r2SCAN meta-GGA gives chalcopyrite CdSnP2 in I-42d an average volume per atom of 26 Å³ per atom. DFT (PBEsol) gives LaLu3N2Se2F2 in Cm (-0.5% biaxial strain in the (010) plane) a calculated energy band gap of 1.6 eV. DFT (PBEsol) predicts that Mg2NiAg in Fm-3m has an E_form of -0.1 eV atom⁻¹. r2SCAN meta-GGA predicts that rhombohedral MgCdTe2 in R3m (remark: without LO-TO splitting) has a highest-frequency Γ mode without LO–TO splitting of 250 cm⁻¹. rVV10 predicts that tetragonal Pb7SnTe8 in P4/mmm (remark: doubtful: it includes the strain energy of another functional's geometry) has an E_form of -0.4 eV atom⁻¹. PET-OMat-S (machine-learned potential) predicts that tetragonal Y3Ru2Ga in P4/mmm has an average volume per atom of 21 Å³ per atom. AK13 gives BiRhI6 in C2 (-2.25% uniaxial strain along [100], other dimensions held) a calculated energy band gap of 1.4 eV. HSE06 hybrid DFT predicts that MgGeN2 in P3m1 (-2% uniaxial strain along [0001]) has a calculated energy band gap of 1.5 eV. In experiments on MgGeN2 (Pna21), the band gap is 4.28 eV (film, optical transmittance). DFT (PBEsol) gives monoclinic La3AgO6 in P2/m a transverse acoustic velocity v_T in polycrystalline form of 2.586 km s⁻¹ and a Debye temperature from elastic wave velocities of 349.5 K. r2SCAN meta-GGA predicts that Fr2MgTe2 in Ibam has a static k value of 8. rVV10 predicts that hexagonal IrGe2 in P6/mmm (remark: doubtful) has a ⟨v_F⟩ of 5.223 10⁵ m/s. MACE-MPA-0 (machine-learned potential) gives rhombohedral Cr2MoRu in R-3m an average volume per atom of 13 Å³ per atom. DFT-LDA gives VGeSb in I4mm (remark: without LO-TO splitting) a highest-frequency Γ mode without LO–TO splitting of 234 cm⁻¹. DFT (PBEsol) predicts that tetragonal CaHgF4 in P4/mmm has a mean phonon thermal conductivity κ_ph at a temperature of 300 K of 2.603 W/m·K, a κ_L (⊥ c, 300 K) of 2.731 W/m·K, a c-axis phonon thermal conductivity κ_ph at T = 300 K of 2.349 W/m·K and an orientation-averaged phonon thermal conductivity at 300 K for isotopically pure material of 2.606 W/m·K. HISS gives FeIrRhGe in F-43m a DOS within ~0.2 eV of E_F of 0.465 states/eV per atom, a spin polarisation near the Fermi level of -70.22 % and a maximum site-projected spin moment of 3.632 Bohr magnetons. rVV10 gives SiBr4 in I-42m (at 4 GPa) an average volume per atom of 27 Å³ per atom. Measurements on SiBr4 (P21/c) at ambient pressure find a volume of 33.91 Å³/atom (147 K, diffraction).